Computed values

formula & symmetry & lab value & theory & result \\
\hline
Sr2Cu(BO3)2 & P21/c & - & r²SCAN+U & formation energy -2.70 eV atom⁻¹ \\
YCu2O4 & C2/c & - & r²SCAN+U & bulk modulus B 173 GPa \\
gadolinium orthogallate (GdGaO3) & Pnma & - & HSE06 & formation energy -2.77 eV atom⁻¹ \\
MgCd7O8 & P3m1 & - & r²SCANh & theoretical density 6.28 g/cm³; formation energy with respect to competing phases 88 meV/atom \\
CsPdBi & P21/m & - & r²SCAN+rVV10 & shear modulus μ 9 GPa; Young's modulus 25 GPa \\
ZrCoSn & P-62m & volume = 17.48 Å³/atom (diffraction) & r2SCAN & V/N 17.6 Å3/atom \\
Er2CuS & Cmcm & - & r2SCAN & V/N 20.5 Å3/atom \\
LiBa2Ag3Bi4 & P-4m2 & - & PBEsol & formation energy -0.52 eV atom⁻¹ \\